Band gap: calculated and measured

### 4H-SnS2 (P63mc)
| source | value | notes |
|---|---|---|
| DFT-PBE | 1.03 eV | calculated |
| DFT (LDA) | 0.87 eV | calculated |
| PBE0 | 2.50 eV | calculated |
| GW (G₀W₀@r2SCAN) | 2.39 eV | calculated |
| DFT-PBEsol | 0.98 eV | calculated |
| lab | 2.22 eV | 4-layer polytype, optical absorption |

### PdBi (Cmc21)
| source | value | notes |
|---|---|---|
| DFT-PBE | 0.00 eV | calculated |
| DFT-PBEsol | 0.00 eV | calculated |
| RPBE | 0.00 eV | calculated |
| DFT-r2SCAN | 0.00 eV | calculated |
| WC | 0.00 eV | calculated |
| lab | 0 eV | orthorhombic, a metal, no gap |

### Fe2TiO4 (Fd-3m)
| source | value | notes |
|---|---|---|
| DFT-PBEsol | 0.00 eV | calculated |
| DFT (LDA) | 0.00 eV | calculated |
| DFT-PBE | 0.00 eV | calculated |
| DFT-HSE06 | 2.80 eV | calculated |
| DFT-r2SCAN | 0.00 eV | calculated |
| lab | 2.12 eV | - |
| lab | 2.2 eV | - |

### KTiNbO5 (Pnma)
| source | value | notes |
|---|---|---|
| r2SCAN+rVV10 | 3.32 eV | calculated |
| HSE06+D3 | 4.59 eV | calculated |
| DFT-r2SCAN | 3.32 eV | calculated |
| DFT-HSE06 | 4.47 eV | calculated |
| lab | 3.6 eV | powder |